[PBEsol] Cs3BO3 (P63/m): bulk modulus = 10 GPa
[rigid-ion Morse (force field)] GeO2 (Pa-3): volume = 8.9 Å³ per atom [expt.: GeO2 (P42/mnm): volume 9.26 Å³/atom (diffraction)]
[PBEsol] rhombohedral barium bismuthate (#148), ε_[0001] = -0.8%, uniaxial: energy relative to the unstrained cell = 0.390 meV/atom, uniaxial stress, positive in tension = -0.995 GPa
[HSE06] tetragonal RuY2Zn2 (#139), lattice parameters set to Sc2RuZn2 values: calculated band gap = 0.00 eV
[BLYP] orthorhombic dipotassium diselenide (KSe) (#71): volume = 39.2 Å³ per atom
[r2SCAN] trigonal Ba3O9Sc2Zr (#164), (11-20) biaxial strain, ε∥ = +4.5%, ε⊥ = 0 (remark: without LO-TO splitting): top optical phonon = 621 cm⁻¹
[r2SCAN] Mg2Sc6NO (Fm-3m) (remark: doubtful: the average over energy may be far from the value at the Fermi level itself, and can even change the other way): density of states within about 0.2 eV of the Fermi level = 0.438 states/eV per atom
[r2SCAN] ZnInGe3 (Cm): volume = 20.8 Å³ per atom
[DD-RSH-CAM] orthorhombic zinc metatitanate (ZnTiO3) (#36): calculated band gap = 5.31 eV [expt.: ZnTiO3 (R-3): band gap 3.1 eV]
[LDA] Y2BiO2 (I4/mmm), +2.4% biaxial strain in the (100) plane: density of states within about 0.2 eV of the Fermi level = 0.121 states/eV per atom, mean in-plane stress, positive in tension = 2.734 GPa
[r2SCAN] tetragonal Co4Cu2Ni3Pt3 (#139): density of states within about 0.4 eV of the Fermi level = 0.783 states/eV per atom, spin polarisation near the Fermi level = -59.94 %, highest zone-centre vibration of the computed cell = 262.5 cm⁻¹, largest spin moment on one atom = 2.085 μB, energy of mixing from Co2Pt3Cu and Co2Ni3Cu in the P4/mmm structure = -19.36 meV/atom
[MS2] rutile-type zirconia: volume = 12.8 Å³ per atom [expt.: ZrO2 (P21/c): volume 11.88 Å³/atom (diffraction)]